{"compound": "rhombohedral perovskite LaGaO3", "method": "HSE06", "theoretical least direct gap [eV]": 5.63, "theoretical band gap with spin-orbit coupling [eV]": 5.49, "density [g/cm³]": 7.26, "energy above competing phases [meV/atom]": 17, "measured": "LaGaO3 (Pnma): band gap 4.4 eV; LaGaO3 (orthorhombic perovskite, Pnma): band gap 4.4 eV; LaGaO3 (perovskite, Pnma): density 7.208 g/cm³ (from unit-cell volume)"}
{"compound": "CrRuP", "space_group": "Pnma", "method": "HSE06", "theoretical least direct gap [eV]": 0.50}
{"compound": "MgSnN2", "space_group": "R-3m", "method": "HSE06", "theoretical least direct gap [eV]": 3.42, "theoretical band gap with spin-orbit coupling [eV]": 3.15, "measured": "MgSnN2 (alloy, Fm-3m): band gap 2.3 eV"}
{"compound": "wurtzite SiC", "method": "HSE06", "theoretical least direct gap [eV]": 5.06, "density [g/cm³]": 3.24, "energy above competing phases [meV/atom]": -273, "measured": "density 3.2 g/cm³ (2H wurtzite, single crystal, X-ray density, X-ray diffraction); SiC (3C, F-43m): smallest direct gap 6.0 eV (298 K)"}
{"compound": "Ag2ZnSiTeS3", "space_group": "P1", "method": "HSE06", "theoretical least direct gap [eV]": 2.43, "theoretical band gap with spin-orbit coupling [eV]": 2.31}
{"compound": "tetragonal MgGa2SnN4", "space_group": "I-42m", "method": "r2SCANh", "theoretical least direct gap [eV]": 2.36, "theoretical band gap with spin-orbit coupling [eV]": 2.36, "density [g/cm³]": 5.63, "energy above competing phases [meV/atom]": 46}
{"compound": "monoclinic Cu2Al2TeS3", "space_group": "C2", "method": "HSE06", "theoretical least direct gap [eV]": 2.44, "density [g/cm³]": 4.06, "energy above competing phases [meV/atom]": 43}
{"compound": "monoclinic Mg(ClO4)2", "space_group": "P2_1/c", "method": "HSE06", "theoretical least direct gap [eV]": 8.01}
{"compound": "Ho2Te3", "space_group": "Fddd", "method": "HSE06", "remark": "4f levels left out", "theoretical least direct gap [eV]": 1.09, "theoretical band gap with spin-orbit coupling [eV]": 0.78}
{"compound": "tetragonal ordered Ge0.5Si0.5S2", "space_group": "I-4", "method": "HSE06", "theoretical least direct gap [eV]": 3.83, "theoretical band gap with spin-orbit coupling [eV]": 3.63, "density [g/cm³]": 2.69, "energy above competing phases [meV/atom]": 38}
{"compound": "CuIn2AsTe2", "space_group": "I-4m2", "method": "HSE06", "theoretical least direct gap [eV]": 0.61}
{"compound": "orthorhombic Sr2Ta2O7", "space_group": "Cmcm", "method": "HSE06", "theoretical least direct gap [eV]": 4.43, "theoretical band gap with spin-orbit coupling [eV]": 4.40, "measured": "band gap 4.55 eV (powder), band gap 4.6 eV"}
{"compound": "rhombohedral YAg3Te3", "space_group": "R-3", "method": "HSE06", "theoretical least direct gap [eV]": 1.77}
{"compound": "tetragonal ZnSO4", "space_group": "I-4", "method": "HSE06", "theoretical least direct gap [eV]": 7.09, "density [g/cm³]": 2.82, "energy above competing phases [meV/atom]": -66, "measured": "ZnSO4 (Pnma): density 3.8 g/cm³"}
{"compound": "tetragonal MgHgZn2Se4", "space_group": "I-42m", "method": "r2SCAN", "theoretical least direct gap [eV]": 1.45}
{"compound": "orthorhombic Sb2Se2S", "space_group": "Pnma", "method": "HSE06", "theoretical least direct gap [eV]": 1.49, "theoretical band gap with spin-orbit coupling [eV]": 1.31, "measured": "Sb2Se2S (alloy, Pnma): band gap 1.25 eV (nanostructure, optical absorption)"}
{"compound": "rhombohedral NaGdO2", "space_group": "R-3m", "method": "HSE06", "theoretical least direct gap [eV]": 5.71, "theoretical band gap with spin-orbit coupling [eV]": 5.57}
{"compound": "triclinic MgP4O6Cl10", "space_group": "P-1", "method": "HSE06", "theoretical least direct gap [eV]": 5.49}
{"compound": "delafossite CuScO2", "space_group": "R-3m", "method": "HSE06", "theoretical least direct gap [eV]": 3.65, "measured": "optical gap 3.88 eV (3-layer polytype, powder, UV-vis absorption spectra)"}
{"compound": "β-ZnP2", "space_group": "P2_1/c", "method": "r2SCAN", "theoretical least direct gap [eV]": 0.97, "measured": "band gap 1.6 eV (a direct gap, at an unstated temperature, from exciton absorption spectra)"}
{"compound": "Rb2SnI6", "space_group": "Fm-3m", "method": "HSE06", "theoretical least direct gap [eV]": 0.85, "theoretical band gap with spin-orbit coupling [eV]": 0.70}
{"compound": "tetragonal Ca4Sb2Te", "space_group": "I-42d", "method": "HSE06", "theoretical least direct gap [eV]": 2.08, "theoretical band gap with spin-orbit coupling [eV]": 1.66}
{"compound": "orthorhombic K2CrO3", "space_group": "Cmc2_1", "method": "HSE06", "theoretical least direct gap [eV]": 2.85}
{"compound": "monoclinic ordered GeTe0.2Se0.8", "space_group": "C2/m", "system": "spin-restricted", "method": "r2SCAN+rVV10", "theoretical least direct gap [eV]": 0.16}